GGA-PBEsol gives zinc(II) oxide in F4̄3m (remark: without LO-TO splitting) a highest-frequency Γ mode without LO–TO splitting of 384 cm-1. In experiments on ZnO (P63mc), the highest zone-centre phonon is 552 cm⁻¹ (the silent B1 mode, at 10 K, by inelastic neutron scattering, on a single crystal). SevenNet-l3i5+D3(BJ) (machine-learned potential) gives SnPtS4 in P2/m (remark: without LO-TO splitting) a highest-frequency Γ mode without LO–TO splitting of 316 cm-1. MACE-MPA-0+D3(BJ) (machine-learned potential) predicts that In₂Ga₂NAs₃ in Pm (remark: without LO-TO splitting) has a highest-frequency Γ mode without LO–TO splitting of 471 cm-1. GGA-PBE predicts that B2 BePd in Pm3̄m (remark: without LO-TO splitting) has a highest-frequency Γ mode without LO–TO splitting of 360 cm-1. PET-OMAD-S+D3(BJ) (machine-learned potential) gives HfZrSe₄ in P3̄m1 ((0001)-plane biaxial strain: +1%) (remark: without LO-TO splitting) a highest-frequency Γ mode without LO–TO splitting of 266 cm-1. GGA-PBEsol predicts that titanium mononitride in Fm3̄m (lattice parameters set to ZrN values) (remark: without LO-TO splitting) has a highest-frequency Γ mode without LO–TO splitting of 281 cm-1. GGA-PBE gives α-cesium chloride (remark: without LO-TO splitting) a highest-frequency Γ mode without LO–TO splitting of 75 cm-1. In experiments on CsCl (Pm-3m), the highest zone-centre phonon is 101 cm⁻¹ (film, far-infrared transmission). LDA gives zinc blende aluminum arsenide (remark: without LO-TO splitting) a highest-frequency Γ mode without LO–TO splitting of 360 cm-1. Experiment gives it a highest zone-centre phonon of 363 cm⁻¹ (zinc blende, Raman).